| compound | space group | case | functional | computed smallest direct gap [eV] | observed |
|---|---|---|---|---|---|
| SnHfPb$_{2}$O$_{6}$ | Pmm2 | - | WC | 2.680 | - |
| MgGeO2 | P4mm | - | vdW-DF-cx | 2.037 | - |
| AlN | F$\bar{4}$3m | - | GGA-PBE | 4.134 | AlN (F-43m): smallest direct gap = 5.93 eV (film, spectroscopic ellipsometry) |
| CsCl-type CsI | Pm-3m | -3.6% biaxial strain in the (110) plane | WC+SOC | 3.352 | unstrained CsI (B2 (CsCl-type), Pm-3m): band gap = 6.3 eV |
| Hf$_{2}$BiLiO$_{6}$ | P4/mmm | - | HSE03 | 3.596 | - |
| Zn$_{2}$CdMg$_{2}$O$_{5}$ | R3m | (10$\bar{1}$0) in-plane biaxial strain of +2.25% | mBJ | 1.910 | - |
| Ge$_{3}$SiO$_{8}$ | Immm | -3.6% [100] uniaxial strain, lateral dimensions fixed | PBE0@PBE | 5.226 | - |
| TiO$_{2}$ | Pnma | - | B3LYP | 5.150 | TiO2 (anatase, I41/amd): smallest direct gap = 3.5 eV |